{"formula": "tetragonal Mn2ZnAs2", "sg": "P-4m2", "xc": "r²SCAN+rVV10", "maximum local moment m_max [μ_B]": 3.93, "spontaneous magnetization [T]": 0.00, "energetic preference for ferromagnetism over the lowest-lying alternative ordering [meV per magnetic atom]": -423}
{"formula": "hexagonal GdIr4Zn", "sg": "P-6m2", "xc": "r²SCAN", "shear modulus [GPa]": 92, "Young's modulus E [GPa]": 243}
{"formula": "CuAu-ordered Ga0.5Al0.5As", "xc": "r²SCAN", "r2SCAN electronic dielectric constant": 9.74}
{"formula": "hexagonal CoNi5", "sg": "P-62m", "case": "transition: Curie", "xc": "r²SCAN linear response, Monte Carlo", "Curie temperature from linear response [K]": 1321}
{"formula": "tetragonal KAlH4", "sg": "I41/amd", "xc": "HSE", "calculated direct band gap [eV]": 5.55, "density ρ [g/cm3]": 1.25, "experimental value": "KAlH4 (Pnma): density 1.24 g/cm³"}
{"formula": "cubic IrPSe", "sg": "P213", "xc": "r²SCAN with spin-orbit coupling", "valley splitting at the valence band maximum (r2SCAN) [meV]": 0.000}
{"formula": "MnP-type MoAs", "sg": "Pnma", "xc": "r²SCAN", "bulk modulus B [GPa]": 179}
{"formula": "Cd2Au2I5Br", "sg": "F222", "xc": "GGA-PBE", "magnetization M [Bohr magnetons per atom]": 0.00}
{"formula": "LiBF4", "sg": "P3121", "xc": "r²SCAN", "bulk modulus B [GPa]": 11}
{"formula": "tetragonal K2Sr(O2)2", "sg": "I-42d", "xc": "r²SCAN", "cell volume per atom [Å³/atom]": 18.1}
{"formula": "monoclinic Li5Cr2H12", "sg": "C2/m", "xc": "r²SCAN", "cell volume per atom [Å³/atom]": 8.4}
{"formula": "Li3NiGa2", "sg": "P3m1", "xc": "r²SCAN", "cell volume per atom [Å³/atom]": 12.9}
{"formula": "hexagonal RbAu5", "sg": "P6/mmm", "xc": "r²SCAN", "cell volume per atom [Å³/atom]": 22.0, "experimental value": "volume 21.29 Å³/atom (diffraction)"}
{"formula": "TiFeGe", "sg": "P-62m", "xc": "r²SCAN", "cell volume per atom [Å³/atom]": 14.1}
{"formula": "rhombohedral Rb2Sn2O3", "sg": "R-3m", "xc": "r²SCAN+U", "magnetization M [Bohr magnetons per atom]": 0.00}
{"formula": "rhombohedral CsK2Ag3Sb2", "sg": "R-3m", "xc": "HSE", "enthalpy of formation [eV per atom]": -0.43}